Computed values

Fe<sub>2</sub>PtPdSi<sub>2</sub> in P4mm | PET-OMat-S (machine-learned potential) | volume 13 Å³ per atom
Pd<sub>2</sub>AlSn in P2<sub>1</sub>/c, superlattice period 2 + 2 | MACE-MPA-0 (machine-learned potential) | energy of formation -0.6 eV per atom
V<sub>5</sub>Pd in P4/mmm | AM05 | volume 13 Å³ per atom
Mn<sub>2</sub>Ir<sub>5</sub>Rh<sub>5</sub> in Pmmm, superlattice period 1 + 1 | GGA-PBEsol | volume 13 Å³ per atom
Mg<sub>3</sub>ZnS<sub>2</sub>Te<sub>2</sub> in Pmm2 | PET-MAD-S 1.6 (machine-learned potential) | shear modulus (Hill average) 19.95 GPa | Young's modulus (Hill average) 52.49 GPa | highest zone-centre vibration of the computed cell 333.0 cm⁻¹ | Poisson's ratio (Hill average) 0.315 | longitudinal speed of sound in a polycrystal 4.563 km/s | transverse speed of sound in a polycrystal 2.370 km/s
VRuCoPt in Pmmm | TM (remark: doubtful: it includes the strain energy of another functional's geometry) | energy of formation -0.3 eV per atom
Rb<sub>2</sub>InGaAs<sub>2</sub>H<sub>2</sub> in P3m1, superlattice period 3 + 3 | HSE | calculated band gap 1.0 eV
AuGaS<sub>2</sub> in I-42d | GGA-PBEsol | energy of formation -0.4 eV per atom
NbAs<sub>2</sub> in C2/m | GGA-PBEsol | volume 18 Å³ per atom [lab value: volume 18.01 Å³/atom (295 K, diffraction)]
MgAl<sub>2</sub>Se<sub>4</sub> in P-42m | HSE | volume 25 Å³ per atom
Pt<sub>2</sub>Al in I4/mmm | WC | calculated band gap 0.0 eV
Hf2Zr2MnFe3 in P4mm, 2 + 2 superlattice | BEEF-vdW | largest spin moment on one atom 0.001 μB
CoPd<sub>2</sub>InSb in P-6m2 | PET-OMat-S (machine-learned potential) | elastic constant C44 42.22 GPa | highest zone-centre vibration of the computed cell 254.9 cm⁻¹ | Poisson's ratio (Hill average) 0.348 | longitudinal speed of sound in a polycrystal 4.262 km/s | transverse speed of sound in a polycrystal 2.057 km/s | elastic Debye temperature 263.5 K
NaAgCdSeS in P3m1, superlattice period 3 + 3 | AM05 | volume 22 Å³ per atom
Ni<sub>2</sub>BC in C2/m, superlattice period 2 + 2 | GGA-PBEsol | energy of formation 0.1 eV per atom
Co<sub>4</sub>ZrTiSi<sub>4</sub> in P4/mmm, superlattice period 1 + 1 | revTPSS | density of states within about 0.4 eV of the Fermi level 0.572 states/eV per atom
Ba<sub>2</sub>Sr<sub>2</sub>SbBiO in Cm, superlattice period 2 + 2 | HSE | mean distance from Ba to its nearest neighbour 2.860 Å | mean distance from Sr to its nearest neighbour 2.703 Å
W<sub>2</sub>IrPt in Pmm2, superlattice period 3 + 3 | GGA-PBEsol | density of states within about 0.4 eV of the Fermi level 0.530 states/eV per atom
ordered Hf<sub>0.5</sub>Ti<sub>0.5</sub>Nb<sub>2</sub> in Amm2, superlattice period 1 + 1 | GGA-PBEsol | energy of formation 0.1 eV per atom
Ag2AlGaO4 in P-6m2, 2 + 2 superlattice | OFR2 | volume 11 Å³ per atom
PbSnSe<sub>2</sub>, freestanding sheet | rVV10 (remark: doubtful) | electron affinity 5.4 eV
Cu3Ru3Ir2 in P-3m1, 2 + 2 superlattice | r²SCAN | density 13.79 g/cm³ | mean distance to the nearest neighbour 2.588 Å | lattice constant a 5.362 Å | lattice constant c 8.493 Å | mean distance from Ru to its 12 nearest neighbours 2.652 Å | mean distance from Cu to its 12 nearest neighbours 2.653 Å
CrMnAsP in Pm, superlattice period 1 + 1 | optB86b-vdW | density of states within about 0.4 eV of the Fermi level 0.727 states/eV per atom | spin polarisation near the Fermi level 3.76 % | largest spin moment on one atom 1.958 μB
Pb5SnSe6 in P4/mmm | r²SCAN | density 7.736 g/cm³ | mean distance to the nearest neighbour 3.056 Å | lattice constant a 4.351 Å | lattice constant c 18.46 Å | mean distance from Se to its 6 nearest neighbours 3.077 Å
Ta<sub>2</sub>Zr<sub>2</sub>In<sub>2</sub>AlGa in P4mm, superlattice period 3 + 3 | GGA-PBEsol (remark: doubtful: differences from other cells or methods may come from unequal k-meshes, smearings or other settings) | density of states within about 0.4 eV of the Fermi level 0.457 states/eV per atom
Ba2H2O2BrCl in P3m1, 2 + 2 superlattice | HSE | mean electron mass 0.40 electron masses
TaS<sub>2</sub>, freestanding sheet, bilayer, parallel stacking, S over S | rev-vdW-DF2 | work function 6.1 eV
ZrPdPtSi<sub>2</sub> in I-4m2 | PET-OMAD-S (machine-learned potential) | elastic constant C44 73.20 GPa | Poisson's ratio (Hill average) 0.347 | longitudinal speed of sound in a polycrystal 5.185 km/s | transverse speed of sound in a polycrystal 2.509 km/s | elastic Debye temperature 336.0 K
orthorhombic WMnO4 in Cmcm, #63 | r²SCAN (remark: not the ground state) | density 5.929 g/cm³ | mean distance to the nearest neighbour 1.831 Å | lattice constant a 5.868 Å | lattice constant b 8.752 Å | lattice constant c 6.605 Å | mean distance from W to its 4 nearest neighbours 1.784 Å [lab value: WMnO4 (huebnerite, P2/c): density 7.15 g/cm³]
LuHBr<sub>2</sub> in P6<sub>3</sub>/mmc | rev-vdW-DF2 | energy of formation -1.7 eV per atom
ZnCN<sub>2</sub> in R-3m | GGA-PBEsol | static permittivity 16
Ti<sub>8</sub>CoIr in P2<sub>1</sub>/m, superlattice period 2 + 2 | r²SCAN | calculated band gap 0.0 eV